{"compound": "trigonal PtNa2C2", "space_group": "P-3m1", "system": "(11-20) facet, 4.5 Å slab", "method": "LDA", "theoretical direct gap Eg,dir [eV]": 0.763}
{"compound": "beta-Ga2O3", "space_group": "C2/m", "system": "(100) facet, 17.9 Å slab", "method": "PBE", "theoretical direct gap Eg,dir [eV]": 2.290, "measured": "bulk Ga2O3 (β, C2/m): smallest direct gap 4.9 eV (ARPES)"}
{"compound": "trigonal AlGaNAs", "space_group": "P3m1", "system": "(11-20) facet, 7.0 Å slab", "method": "PBEsol", "theoretical direct gap Eg,dir [eV]": 0.911}
{"compound": "orthorhombic LiNa2N3O6", "space_group": "Imm2", "system": "(010) facet, 5.1 Å slab", "method": "PBE+D4", "theoretical direct gap Eg,dir [eV]": 2.539}
{"compound": "orthorhombic Ga2InP3", "space_group": "Cmc21", "method": "PBE", "theoretical direct gap Eg,dir [eV]": 1.030}
{"compound": "rhombohedral ordered CdSe0.5Te0.5", "space_group": "R3m", "system": "(11-20) facet, 6.7 Å slab", "method": "LDA", "theoretical direct gap Eg,dir [eV]": 1.432}
{"compound": "trigonal AlCu2ScO4", "space_group": "P-3m1", "system": "(11-20) facet, 7.5 Å slab", "method": "HSEsol", "theoretical direct gap Eg,dir [eV]": 3.101}
{"compound": "rhombohedral ordered PbS0.5Te0.5", "space_group": "R-3m", "system": "(11-20) facet, 4.4 Å slab", "method": "HSEsol", "theoretical direct gap Eg,dir [eV]": 2.244}
{"compound": "rhombohedral ScInNP", "space_group": "R3m", "system": "(11-20) facet, 7.5 Å slab", "method": "PBE", "theoretical direct gap Eg,dir [eV]": 1.321}
{"compound": "rhombohedral BiKS2", "space_group": "R-3m", "system": "(11-20) facet, 10.2 Å slab", "method": "LDA", "theoretical direct gap Eg,dir [eV]": 1.104, "measured": "bulk BiKS2 (alloy, Fm-3m): band gap 1.23 eV (diffuse reflectance)"}
{"compound": "monoclinic ordered Hf0.5Zr0.5O2", "space_group": "P21/c", "system": "(010) facet, 4.8 Å slab", "method": "PBEsol", "theoretical direct gap Eg,dir [eV]": 4.342}
{"compound": "monoclinic Hf3S4Se2", "space_group": "Cm", "method": "HSE06@PBE", "theoretical direct gap Eg,dir [eV]": 1.792}
{"compound": "orthorhombic SnPbS2", "space_group": "Amm2", "system": "(010) facet, 10.3 Å slab", "method": "HSE06@PBE", "remark": "doubtful", "theoretical direct gap Eg,dir [eV]": 1.637}
{"compound": "matlockite-type BaFI", "space_group": "P4/nmm", "method": "HSE06@PBE", "theoretical direct gap Eg,dir [eV]": 4.823}
{"compound": "ST12 Ge", "system": "(001) facet, slab thickness 8.9 Å, H-passivated", "method": "GLLB-SC", "theoretical direct gap Eg,dir [eV]": 2.004}
{"compound": "orthorhombic Rb2S3", "space_group": "Cmc21", "system": "(100) facet, 11.3 Å slab", "method": "HSE06@PBE", "theoretical direct gap Eg,dir [eV]": 2.411}
{"compound": "orthorhombic SnS", "space_group": "Pnma", "system": "(110) facet, 9.4 Å slab", "method": "HSE06@PBE", "theoretical direct gap Eg,dir [eV]": 1.155, "measured": "bulk SnS (alpha-SnS, orthorhombic Pnma): smallest direct gap 1.3 eV (single crystal, 300 K, spectroscopic ellipsometry)"}
{"compound": "Hg2SSe", "space_group": "P3m1", "system": "(11-20) surface, 8.5 Å film", "method": "HSE06", "theoretical direct gap Eg,dir [eV]": 1.644}
{"compound": "monoclinic BiBr3", "space_group": "C2/m", "method": "r2SCAN+D3(BJ)", "theoretical direct gap Eg,dir [eV]": 3.076}
{"compound": "diamond cubic Si", "system": "(110) facet, slab thickness 5.8 Å, H-passivated", "method": "HSE06", "theoretical direct gap Eg,dir [eV]": 2.197, "measured": "bulk Si (Fd-3m): smallest direct gap 3.4 eV (298 K, at Γ)"}
{"compound": "Sr3P4", "space_group": "Fdd2", "system": "(010) surface, 4.3 Å film", "method": "HSE06", "theoretical direct gap Eg,dir [eV]": 2.001}
{"compound": "monoclinic YLaO3", "space_group": "P21/m", "system": "(010) facet, 3.7 Å slab", "method": "HSE06@PBE", "theoretical direct gap Eg,dir [eV]": 4.838}
{"compound": "rhombohedral Bi2Se3", "space_group": "R-3m", "system": "sheet, 2 layers", "method": "HSE06@PBE", "theoretical direct gap Eg,dir [eV]": 0.878, "measured": "Bi2Se3 (tetradymite-type layered, R-3m): optical gap 0.58 eV (few layers, film, 4 layers, optical absorption)"}
{"compound": "InAlPSb", "space_group": "R3m", "system": "(11-20) surface, 10.8 Å film", "method": "r²SCAN", "theoretical direct gap Eg,dir [eV]": 1.148}
{"compound": "α-cristobalite SiO2", "method": "HSE06", "theoretical direct gap Eg,dir [eV]": 7.359, "measured": "SiO2 (P42/mnm): optical gap 8.75 eV (single crystal, 290 K, optical absorption threshold)"}
{"compound": "monoclinic CsGeBr2Cl", "space_group": "Cm", "system": "(010) facet, 8.0 Å slab", "method": "HSE06@PBE", "theoretical direct gap Eg,dir [eV]": 3.976}
{"compound": "Cs2TiCl3Br3", "space_group": "R3m", "system": "(11-20) surface, 3.7 Å film", "method": "HSE06", "theoretical direct gap Eg,dir [eV]": 3.265}
{"compound": "trigonal ordered In0.5Al0.5Sb", "space_group": "P3m1", "system": "(11-20) facet, 6.7 Å slab", "method": "PBE0@PBE", "theoretical direct gap Eg,dir [eV]": 2.193}
{"compound": "monoclinic Al2GaN2As", "space_group": "P21", "system": "(100) facet, 15.5 Å slab", "method": "HSE06@PBE", "theoretical direct gap Eg,dir [eV]": 2.684}
{"compound": "BaSrO2", "system": "(11-20) film, about 8 Å thick ({110} on the underlying cubic axes), with Mg for the outermost Ba", "method": "HSE06@PBE", "theoretical direct gap Eg,dir [eV]": 3.076}
{"compound": "B3 TiC", "system": "(110) facet, 14.9 Å slab", "method": "HSE06", "theoretical direct gap Eg,dir [eV]": 0.922}
{"compound": "rhombohedral GeSb2SeTe3", "space_group": "R3m", "system": "isolated sheet, 1-layer", "method": "PBE", "theoretical direct gap Eg,dir [eV]": 0.490}